First-principles data

orthorhombic Zn4Si2O7(OH)2·H2O in Imm2
functional: r2SCAN
E_f: -1.88 eV per atom
measured: formation enthalpy -3865 kJ/mol for Zn4Si2H4O10 (298.15 K, melt solution calorimetry)

monoclinic Li2P2S6 in P21/c
functional: r²SCAN+rVV10
density: 2.18 g/cm³
energy relative to competing phases: 16 meV/atom
cohesive energy of the solid: 3.56 eV per atom

cubic Cd23Th6(311) slab in Fm-3m
functional: r2SCAN
E_surf: 0.97 J/m2

monoclinic SnCdSbP in Cc
functional: r2SCAN
theoretical band gap: 0.24 eV